Computed values

According to r²SCAN+U+rVV10, molybdenum bromide (MoBr₃) (P6₃/mcm) has a G of 6.2 GPa, a Young modulus of 16.2 GPa, a Poisson's ratio ν of 0.31, a mass per unit volume of 4.66 g/cm^3, a bulk modulus of 13.2 GPa and a universal anisotropic index of 7.0. As measured, it has a density of 4.89 g/cm³ (hexagonal, 298 K).
At the r2SCAN level, scandium platinum indium germanide (Sc₂Pt₂In₃Ge) (Cm) shows a G of 44.1 GPa, a Young modulus of 117 GPa, a Poisson's ratio ν of 0.33, a mass per unit volume of 9.47 g/cm^3, a bulk modulus of 111 GPa and a universal anisotropic index of 1.3.
At the r2SCAN level, SrSiO₃ (P2₁2₁2₁) shows a G of 37.6 GPa, a Young modulus of 94.3 GPa, a Poisson's ratio ν of 0.26, a mass per unit volume of 3.82 g/cm^3, a bulk modulus of 64.1 GPa and a universal anisotropic index of 0.18. In the lab, SrSiO3 (Pm-3m) shows a bulk modulus of 211 GPa (diamond-anvil cell P-V data). In the lab, SrSiO3 (monoclinic, C2/c) shows a density of 3.65 g/cm³.
At the r2SCAN level, Nd₂Fe₁₅Al₂ intermetallic (R3̄m) shows a G of 50.4 GPa, a Young modulus of 132 GPa, a Poisson's ratio ν of 0.31, a mass per unit volume of 7.16 g/cm^3, a bulk modulus of 116 GPa and a universal anisotropic index of 0.33.
At the r2SCAN level, ruthenium iridium gallium silicide (RuIrGaSi) (F4̄3m) shows a G of 93.3 GPa, a Young modulus of 250 GPa, a Poisson's ratio ν of 0.34, a mass per unit volume of 12.4 g/cm^3, a bulk modulus of 262 GPa and a universal anisotropic index of 0.91.
According to r²SCAN+rVV10, C₇H₁₃O₈N (P1) has a G of 7.9 GPa, a Young modulus of 21.1 GPa, a Poisson's ratio ν of 0.34, a mass per unit volume of 1.63 g/cm^3, a bulk modulus of 17.8 GPa and a universal anisotropic index of 13.
According to r²SCAN+rVV10, C7H14CuN4S2 (P21) has a G of 6.7 GPa, a Young modulus of 17.3 GPa, a Poisson's ratio ν of 0.29, a mass per unit volume of 1.71 g/cm^3, a bulk modulus of 13.7 GPa and a universal anisotropic index of 0.59.
According to r2SCAN, half-Heusler BiPtSc has a G of 48.0 GPa, a Young modulus of 126 GPa, a Poisson's ratio ν of 0.31, a mass per unit volume of 10.9 g/cm^3, a bulk modulus of 110 GPa and a universal anisotropic index of 0.05.
According to r2SCAN, Nb₃WCr₈ intermetallic (P3m1) has a G of 68.1 GPa, a Young modulus of 184 GPa, a Poisson's ratio ν of 0.35, a mass per unit volume of 8.93 g/cm^3, a bulk modulus of 201 GPa and a universal anisotropic index of 0.07.
At the r²SCAN+rVV10 level, tantalum tungsten selenide (Ta₃WSe₈) (Cm) shows a G of 31.4 GPa, a Young modulus of 77.7 GPa, a Poisson's ratio ν of 0.24, a mass per unit volume of 8.63 g/cm^3, a bulk modulus of 37.8 GPa and a universal anisotropic index of 4.6. Measurements on W0.25Ta0.75Se2 (alloy, CdCl2 type, R-3m) find a density of 8.79 g/cm³ (powder, X-ray density).
At the r2SCAN level, Y₂Fe₃Al intermetallic (R3̄m) shows a G of 55.9 GPa, a Young modulus of 137 GPa, a Poisson's ratio ν of 0.23, a mass per unit volume of 5.89 g/cm^3, a bulk modulus of 84.2 GPa and a universal anisotropic index of 0.10.
At the r2SCAN level, TiRh₄Al₃ intermetallic (P4/mmm) shows a G of 73.4 GPa, a Young modulus of 198 GPa, a Poisson's ratio ν of 0.35, a mass per unit volume of 8.24 g/cm^3, a bulk modulus of 213 GPa and a universal anisotropic index of 1.5.